Computed values

Calculations on NbZrN2 (space group Pmma) with HSE06 (remark: without LO-TO splitting) yield an ω_max(Γ) of 677 1/cm. With PBEsol, we obtain for Ni2B (space group I4/mcm) (at 8 GPa) (remark: without LO-TO splitting) an ω_max(Γ) of 526 1/cm. Calculations on GaIn2Zr (space group I4/mmm) (at 1 GPa) with HSE06 (remark: without LO-TO splitting) yield an ω_max(Γ) of 197 1/cm. Calculations on YLaO2 (space group R-3m) with r²SCAN (remark: without LO-TO splitting) yield an ω_max(Γ) of 567 1/cm. With r²SCAN, we obtain for Ga3BP3Sb (space group Amm2) (remark: without LO-TO splitting) an ω_max(Γ) of 605 1/cm. Calculations on YAgZnAl2 (space group I4mm) with MACE-MPA-0 (machine-learned potential) (remark: without LO-TO splitting) yield an ω_max(Γ) of 265 1/cm. Calculations on W2Ta3 (space group R-3m) with PET-OMat-S (machine-learned potential) (remark: without LO-TO splitting) yield an ω_max(Γ) of 175 1/cm. With r²SCAN, we obtain for BiInO4 (space group Cmmm) ((001) biaxial strain, ε = -1.5%) (remark: without LO-TO splitting) an ω_max(Γ) of 701 1/cm. With PET-OMAD-S (machine-learned potential), we obtain for InGa3P3As (space group R3m) (on the lattice of InGa3P3Sb) (remark: without LO-TO splitting) an ω_max(Γ) of 333 1/cm. With LDA, we obtain for NaTaF6 (space group Fm-3m) (remark: without LO-TO splitting) an ω_max(Γ) of 719 1/cm. Calculations on wurtzite InN (space group P63mc) (+3% shear strain between [1-100] and [0001]) with vdW-DF3-opt1 (remark: without LO-TO splitting) yield an ω_max(Γ) of 560 1/cm. When InN (F-43m) is measured, the highest zone-centre phonon is 457 cm⁻¹ (film, Raman scattering). With rVV10, we obtain for AlNiF6 (space group C2/m) (using the PtAlF6 cell parameters) (remark: without LO-TO splitting) an ω_max(Γ) of 551 1/cm. With PBEsol, we obtain for Y3SbSe2 (space group Immm) (using the Y3SbTe2 cell parameters) (remark: without LO-TO splitting) an ω_max(Γ) of 184 1/cm. Calculations on AuTi3N (space group Pm-3m) ((001) biaxial strain, ε = +3%) with PBEsol (remark: without LO-TO splitting) yield an ω_max(Γ) of 709 1/cm. With LDA, we obtain for Pt (space group R-3m) (remark: without LO-TO splitting) an ω_max(Γ) of 171 1/cm. With r²SCAN, we obtain for ordered Ga0.75Al0.25P0.75Sb0.25 (space group R3m) (remark: without LO-TO splitting) an ω_max(Γ) of 410 1/cm.